First-principles data

Calculations on ZnBeGe2N4 (I-4) with DD-r2SCANH with spin-orbit coupling yield an excess of the least direct gap over the band gap by DD-r2SCANH of 0.00 eV.
With r2SCAN meta-GGA, we obtain for the (010) surface of Sc2Pt (Pnma) a surface energy of 1.47 J/m2.
Calculations on Cs2MnTe2 (Ibam) with r2SCAN with the gap of HSE06, with independent particles yield a film's extinction coefficient k at 248 nm of 1.07 and a film's refractive index n at 248 nm of 2.29.
With r2SCAN, harmonic, we obtain for LaNi2Al3 (P6/mmm) (element: Ni) a root-mean-square displacement of Ni along one axis at 298 K by r2SCAN of 0.104 Å.
With r2SCAN+U, we obtain for cubic Rb2KFeF6 a volume of 17.5 Å³/atom. When Rb2KFeF6 (Fm-3m) is measured, the volume is 17.44 Å³/atom (293 K, diffraction).
Calculations on CaMn2Al10 (Fmmm) with r2SCAN meta-GGA yield a bulk modulus of 84 GPa.
Calculations on CaGe2O5 (P-1) with HSE06, on the structure from r2SCAN+rVV10, of the electrons alone, at long wavelengths yield a birefringence in HSE06 of 0.056 and a refractive index in HSE06 of 1.845.
Calculations on La2Cu7Ga3 (P2/m) with r2SCAN meta-GGA yield a phonon-limited resistivity at 300 K along the best direction in r2SCAN of 20.26 μΩ cm.
With r2SCAN meta-GGA, we obtain for CaIr2GaSi(113) surface (P4/nmm) a surface energy of 1.62 J/m2.
Calculations on SnGeO4 (P2/c) with r2SCAN+rVV10 yield a net moment of 0.00 μB/atom.
With r2SCAN meta-GGA, we obtain for Ba3Pt2 (R-3) a mean ε2 of the transitions between bands from 800 to 2500 nm of 24.5, a mean absorption of a small sphere in water from 700 to 1350 nm of 10.8 μm² per μm³ and a mean absorption of a small sphere in water from 400 to 700 nm of 17.3 μm² per μm³.
With r2SCAN meta-GGA, we obtain for V3Mn3Si2 (R32) a volume of 12.0 Å³/atom.
With r2SCAN+rVV10, we obtain for BiIn4Te3 (I4/mmm) an energy of formation of -0.31 eV/atom.
With RPBE, we obtain for PtSbS (P213) (compare: mixture) a volume in RPBE of 21.11 Å³ per atom and a formation energy in RPBE of -0.334 eV per atom.
With r2SCAN+rVV10, we obtain for Y4AuTe3 (R-3m) a density of 6.87 g/cm³, an energy above competing phases of 58 meV/atom, a cohesive energy of 4.98 eV/atom and a states at Fermi level of 0.54 per eV per atom.
Calculations on La3InTe6 (P-1) with r2SCAN meta-GGA yield an electronic permittivity by r2SCAN of 10.66.
With HSE06 hybrid DFT, we obtain for Rb2OsO2F4 (C2/m) a calculated least direct gap of 3.15 eV.
With r2SCAN+rVV10, we obtain for KSn4Se8 (R-3m) a bulk modulus of 20 GPa.
Calculations on Al4As2O9 (Pbam) with r2SCAN meta-GGA yield a calculated band gap of 4.34 eV.
Calculations on ZrGe (Pnma) with isotropic Eliashberg theory in r2SCAN yield a superconducting temperature by isotropic Eliashberg theory in r2SCAN, with any correction for spin-orbit coupling of 0.0 K.
With r2SCAN+U, we obtain for Na2Cu5Si4O14 (P-1) a strength of the strongest infrared line of 2296 km/mol per formula unit, a strength per volume of all the infrared lines of 52.20 km/mol per Å³, a share of the strongest infrared line in the strength of all of 15 % and a highest vibration at Γ, without the longitudinal shift of 1030 cm⁻¹.
Calculations on Cs2BiHgI6 (P21/c) with r2SCAN+rVV10, from the Fermi surface yield a mean plasma frequency of 2.27 eV.
With HSE06 hybrid DFT, we obtain for Pb2O3 (P21/c) an energy of formation of -0.87 eV/atom. In experiments on it, the formation enthalpy is -491.7 kJ/mol, or -1.019 eV/atom (298 K).
With r2SCAN meta-GGA, we obtain for B1 BeO(331) surface a surface energy of 0.26 J/m2.
Calculations on SrGeTeO6 (P312) with MPB, on r2SCAN with the gap of HSE06 yield a shortest wavelength at which a waveguide's dispersion is anomalous of 605 nm.
Calculations on W5N6 (P63/mcm) with HSE06 hybrid DFT yield an energy of formation of -0.39 eV/atom.
With r2SCAN meta-GGA, we obtain for SrSiN2 (P21/c) a lattice thermal conductivity in its best direction at 300 K by the Boltzmann equation in r2SCAN of 5.41 W/(m K).
Calculations on Zn4SeS3(11-23) surface (R3m) with r2SCAN meta-GGA yield a surface energy of 0.67 J/m2.
With r2SCAN+rVV10, we obtain for LiSn2Te3 (Immm) a ratio of the second-greatest to the greatest of the three principal plasma energies of 0.76, a share of sunlight that a flat surface absorbs of 49 %, a transmittance of daylight through a film 10 nm thick of 19 %, a plasmonic quality −ε1/ε2 at 1064 nm of 0.00, a reflectance at 1064 nm of 36 % and a contrast of the reflectance between polarisations at 1064 nm of 6 points.
With Boltzmann equation in r2SCAN, with Ba's mass set to 40.1, we obtain for BaGa4O7 (C2/c) (temperature: 300, mass of: Ba, mass: 40.1) a share of the lattice thermal conductivity that is tunnelling between modes at 300 K by the Boltzmann equation in r2SCAN, with one element's mass changed of 8.53 %, a share of the heat-carrying phonons' scattering that is by four-phonon collisions at 300 K by the Boltzmann equation in r2SCAN, with one element's mass changed of 13.1 %, a free path beyond which half of the heat is carried at 300 K by the Boltzmann equation in r2SCAN, with one element's mass changed of 52.2 nm, a lattice thermal conductivity along a at 300 K by the Boltzmann equation in r2SCAN, with one element's mass changed of 4.62 W/(m K), a lattice thermal conductivity along b at 300 K by the Boltzmann equation in r2SCAN, with one element's mass changed of 4.39 W/(m K) and a lattice thermal conductivity along c at 300 K by the Boltzmann equation in r2SCAN, with one element's mass changed of 7.55 W/(m K).
With r2SCAN meta-GGA, we obtain for V3S (P42/nbc) a volume of 12.4 Å³/atom. In the lab, V3S (I-42m) shows a volume of 12.86 Å³/atom (diffraction).
With r2SCAN+rVV10, we obtain for Cu3In3O8 (P-1) a net moment of 0.00 μB/atom.